Calculated properties

Formula	Symmetry	System	Theory	Remark	Computed E_g^dir [eV]	experiment
Ge₂SSe	Pmn2₁, orthorhombic	-	rVV10	-	1.150	Ge2SSe (alloy, Pnma): smallest direct gap = 1.38 eV (polarised absorption and photoreflectance)
MgZn₄O₅	Cm, monoclinic	-	HSE06@PBE	-	2.783	Zn0.8Mg0.2O (alloy, Fm-3m): smallest direct gap = 4.73 eV (film, abstract says band gap)
Cd₂SeTe	P3m1, trigonal	+3% biaxial strain in the (0001) plane, other dimensions held	PBE0@PBE	-	1.458	-
orthorhombic perovskite SrZrO₃	Pnma, orthorhombic	-1.5% uniaxial strain along [010]	HSEsol	-	5.377	-
ScGe₂SbTe₅	P3m1, trigonal	-1% biaxial strain in the (0001) plane	hybrid DFT (HSE06)	-	0.656	-
zinc-blende SiGe	F-43m, cubic	-	GW (G0W0@PBE)	-	2.488	-
Sb₄S₄BrI₃	Pm, monoclinic	-	GW (G0W0@PBE)	doubtful: the step to a band edge, which was taken from another method's bands, may not hold here	2.163	-
GeSi₂C₃	P3m1, trigonal	-	GW (G0W0@PBE)	-	3.887	-
wurtzite CdS	-	+2.4% uniaxial strain along [0001]	GW (G0W0@PBE)	-	2.134	unstrained CdS (P63mc): band gap = 2.42 eV (bulk)
HgZn7S6Se2	Cm	-	DFT (r2SCAN)	-	1.645	-
Ba2ZrSnO6	P4/mmm	+1% uniaxial strain along [100]	rSCAN	-	3.234	unstrained BaZr0.5Sn0.5O3 (alloy, Pm-3m): band gap = 4.2 eV (UV-vis diffuse reflectance at room temperature)
Ga₂AlN₃	P3m1, trigonal	+0.5% biaxial strain in the (0001) plane	GLLB-SC	-	3.555	Ga2AlN3 (alloy, P63mc): band gap = 4.09 eV (film, photoluminescence peak)
Mg₃Cd₂O₅	Immm, orthorhombic	+3% biaxial strain in the (001) plane, other dimensions held	PBE0+D3(BJ)	-	3.894	-
HfSSe	P2₁/m, monoclinic	+1.6% uniaxial strain along [001], other dimensions held	hybrid DFT (HSE06)	-	1.498	-
Cd₄S₃Se	Pmm2, orthorhombic	-0.8% biaxial strain in the (001) plane	DFT (PBEsol)	-	0.775	-
YLuSe₂F₂	R-3m, rhombohedral	-	HSE06@PBE	-	3.814	-
SiC₄	R3m, rhombohedral	on the lattice of GeC4	DFT (PBE)	-	2.768	-
Cs₂Sn₂Br₃I₃	Pmmm, orthorhombic	+1.5% biaxial strain in the (001) plane	DFT (r2SCAN)	-	0.737	unstrained Cs2Sn2Br3I3 (alloy, Pm-3m): band gap = 1.56 eV (diffuse reflectance)
CsCl-type CsF	Pm-3m, cubic	-	PBE+SOC	-	5.962	-
Ca₂ZnN₂	I4/mmm, tetragonal	+1.6% biaxial strain in the (001) plane	HSE06@PBE	-	2.070	unstrained Ca2ZnN2 (crystalline Ca2ZnN2, I4/mmm): smallest direct gap = 1.9 eV (powder)
InAl₅N₆	P3m1, trigonal	+1.8% shear strain between [0001] and [11-20]	HSE06@PBE	-	2.616	-
MgBi₂TiO₆	R-3, rhombohedral	+1.5% biaxial strain in the (0001) plane	WC	-	2.502	-
InGaN₂	P3m1, trigonal	-1% biaxial strain in the (10-10) plane	optB88-vdW	doubtful: the gap is so narrow that the bands may be crossed or inverted	0.137	In0.5Ga0.5N (alloy, wurtzite, P63mc): band gap = 1.75 eV (film, 295 K, optical absorption)
CdSn₃S₄	R-3m, rhombohedral	-	AM05	doubtful: the gap is so narrow that the bands may be crossed or inverted	0.090	-
B₆N₅P	R32, rhombohedral	at 1 GPa	HSE06@PBE	-	2.771	-
Ba2YNbO6	Fm-3m	+1% biaxial strain in the (111) plane	rev-vdW-DF2	-	2.810	unstrained Ba2YNbO6 (Fm-3m): band gap = 3.8 eV (powder, diffuse reflectance)
YScSi₂O₇	C2, monoclinic	-1.5% biaxial strain in the (001) plane	DFT (PBE)	-	4.863	-
willemite-II Si₃N₄	-	-	RPBE	-	4.311	Si3N4 (γ, spinel, Fd-3m): band gap = 5.05 eV (direct)
ferroelectric orthorhombic HfO₂	-	-	HSE06@PBE	-	6.544	HfO2 (monoclinic, P21/c): smallest direct gap = 5.61 eV (powder, 300 K, diffuse reflectance)
Rb₂TaNbO₆	Fm-3m, cubic	-	GW (G0W0@PBE)	-	2.586	-
ZrO₂	Pca2₁, orthorhombic	-	PBE+U	-	3.935	ZrO2 (monoclinic, P21/c): smallest direct gap = 5.3 eV (electron energy loss spectroscopy)
wurtzite AlN	P6₃mc, hexagonal	-	PBE+D3(BJ)	-	4.234	band gap = 6.3 eV (hexagonal)